First-principles data

## ZrSSe, isolated sheet, -1.6% in-plane biaxial strain
vdW-DF-C09 results
mean electron mass: 0.35 electron masses

## tetragonal Si3C [P-4m2, No. 115], +3.6% biaxial strain in (001), no Poisson relaxation
SevenNet-0 (machine-learned potential) results
remark: doubtful: it relaxed to a cell whose proportions differ from the given one's by over 8%
energy relative to the unstrained cell: 24.84 meV/atom
mean in-plane stress, positive in tension: 7.246 GPa

## orthorhombic PSN (Pb2ScNbO6) [Amm2, No. 38]
DFT (LDA) results
energy of formation: -2.65 eV per atom

## tetragonal Ca2CdH6 [I4/mmm, No. 139]
HSEsol results
calculated smallest direct gap: 2.226 eV

## tetragonal Sr2NbTiO6 [P4/mmm, No. 123], -0.5% (001) biaxial strain
SevenNet-l3i5 (machine-learned potential) results
energy relative to the unstrained cell: 0.713 meV/atom
mean in-plane stress, positive in tension: -1.774 GPa

## trigonal Ti3VAl2C2 [P3m1, No. 156], -1% (0001) biaxial strain
MACE-MPA-0 (machine-learned potential) results
volume: 13.1 Å³ per atom

## triclinic Ta2W2Se7Te [P1, No. 1]
DFT-PBE results
remark: doubtful: it includes the strain energy of another functional's geometry
energy of formation: -0.59 eV per atom

## TiWO5 [I4mm]
CHGNet 0.3.0 (machine-learned potential) results
lowest optical phonon at the zone centre (negative if imaginary): -80.06 cm⁻¹

## trigonal ScInN2 [P3m1, No. 156], +2.4% (0001) biaxial strain
hybrid DFT (HSE06) results
calculated smallest direct gap: 2.266 eV

## tetragonal manganese monoselenide (MnSe) [I-4m2, No. 119], lattice fixed to that of MnS
DFT-PBEsol results
largest spin moment on one atom: 3.576 μB

## B1 lead monotelluride
DFT (r2SCAN) results
volume: 34.9 Å³ per atom
expt.: volume 33.61 Å³/atom (298 K, diffraction)

## orthorhombic Sc3InN4 [Cmmm, No. 65]
DFT-PBEsol results
bulk modulus: 204 GPa

## orthorhombic disodium metasilicate (Na2SiO3) [Cmc21, No. 36], -2.4% (010) biaxial strain
PBEsol+D3 results
remark: doubtful
hole mass (harmonic mean over directions): 3.123 m_e

## WMoS4, sheet, -2% uniaxial strain along a shortest lattice vector
Stillinger-Weber (force field) results
energy relative to the unstrained cell: 3.998 meV/atom
uniaxial stress, positive in tension: -2.294 N/m

## hexagonal titanium orthosilicate (TiSiO4) [P-6m2, No. 187]
TASK results
remark: doubtful
hole mass (harmonic mean over directions): 1.588 m_e

## trigonal tin monocarbide (SnC) [P3m1, No. 156]
DFT-PBE results
density: 6.601 g/cm³
mean distance to the nearest neighbour: 2.201 Å
lattice constant a: 3.595 Å
lattice constant c: 14.69 Å
mean distance from the Sn site to its 4 nearest neighbours: 2.202 Å

## rhombohedral Sr4HgCdGe2 [R-3m, No. 166]
PET-MAD-S 1.6 (machine-learned potential) results
remark: without LO-TO splitting
top optical phonon: 123 cm⁻¹

## trigonal ZrSnS2Se2 [P-3m1, No. 164]
PBE+D3(BJ) results
volume: 23.3 Å³ per atom

## Ca2N [R-3m], on the lattice of Sr2N
DFT (r2SCAN) results
density of states within about 0.2 eV of the Fermi level: 0.267 states/eV per atom
mean Fermi velocity: 5.403 10⁵ m/s

## orthorhombic ScCoSi [Pnma, No. 62], uniaxial strain ε = -1.5% along [100]
DFT-PBEsol results
volume: 14.1 Å³ per atom

## cubic ScNiSb [F-43m, No. 216], lattice fixed to that of ScPtSb
DFT-PBE results
calculated smallest direct gap: 0.976 eV

## RhCu2Al [P4/mmm]
DFT-PBE results
density of states within about 0.2 eV of the Fermi level: 0.252 states/eV per atom
mean Fermi velocity: 6.276 10⁵ m/s

## hexagonal MgZn [P63/mmc, No. 194], +2% biaxial strain in (0001), no Poisson relaxation
CHGNet 0.3.0 (machine-learned potential) results
energy relative to the unstrained cell: 4.206 meV/atom
mean in-plane stress, positive in tension: 1.660 GPa

## PdNiSi2 [P21], -1% biaxial strain in the (010) plane
PET-OMAD-S (machine-learned potential) results
volume: 12.6 Å³ per atom